Simulation summary

Calculations on Ca₂N₂Zn [C2/m, #12] with optB86b-vdW yield a theoretical smallest direct gap of 0.552 eV. Experiment gives Ca2N2Zn (crystalline Ca2N2Zn, I4/mmm) a smallest direct gap of 1.9 eV (powder).
Calculations on GeSi₃ [P4̄m2, #115] (uniaxial strain ε = +0.8% along [100]) with r²SCAN-L yield a theoretical smallest direct gap of 0.777 eV.
Calculations on Al₂BaGa₂O₈Sr [P3̄, #147] (under biaxial strain of +1% in the (0001) plane, other dimensions fixed) with HSE06 yield a theoretical smallest direct gap of 5.282 eV.
With revTPSS, we obtain for Br₄InNaRb₂ [P2/m, #10] a theoretical smallest direct gap of 3.180 eV.
With LDA, we obtain for S₃Se₅Sn₃Ti [P3m1, #156] (+1.6% [11̄00] uniaxial strain, lateral dimensions fixed) (remark: doubtful: the cells may differ in a second way, such as a distortion that only some of them made, so their differences needn't come from the stated change) a theoretical smallest direct gap of 0.364 eV.
With optB88-vdW, we obtain for Al₃As₂CuTe₂ [P4̄m2, #115] (cell parameters taken from CuGa₃As₂Te₂) a theoretical smallest direct gap of 0.939 eV.
With PBEsol, we obtain for Al₂BGaP₄ [R3m, #160] (under biaxial strain of -2.4% in the (0001) plane) a theoretical smallest direct gap of 1.087 eV.
Calculations on Cd₂HgMg₃S₆ [P3m1, #156] with LDA yield a theoretical smallest direct gap of 0.963 eV.
Calculations on Al₂As₃B₂N [Cm, #8] with HSE06 yield a theoretical smallest direct gap of 0.855 eV.
Calculations on B₂Ga₃NP₄ [R3m, #160] with HISS yield a theoretical smallest direct gap of 0.852 eV and a hole mass (harmonic mean over directions) of 0.309 m_e.
Calculations on In₅Sb₃SnTe [P1, #1] (-3.6% [010] uniaxial strain, lateral dimensions fixed) with HSE06 yield a theoretical smallest direct gap of 0.353 eV.
With r2SCAN, we obtain for YAlAs2 [P3m1] a theoretical smallest direct gap of 1.760 eV.
Calculations on NaHS [P21/m] with HSE06 yield a theoretical smallest direct gap of 4.384 eV.
With GLLB-SC, we obtain for Cd₄S₃Se [Amm2, #38] a theoretical smallest direct gap of 1.905 eV.
Calculations on wolframite-type MgMoO4 [P2/c] with DD-RSH-CAM yield a theoretical smallest direct gap of 5.125 eV. In the lab, MgMoO4 (C2/m) shows an optical gap of 4.97 eV (the energy at which the edge's Urbach tails converge, from 100 to 500 K, by optical absorption, on a single crystal).
With GW (G₀W₀@HSE06), we obtain for CdZn3Se4 [Pm] a theoretical smallest direct gap of 2.503 eV. Measurements on CdZn3Se4 (alloy, F-43m) find a band gap of 2.46 eV (film, 15 K, photoluminescence).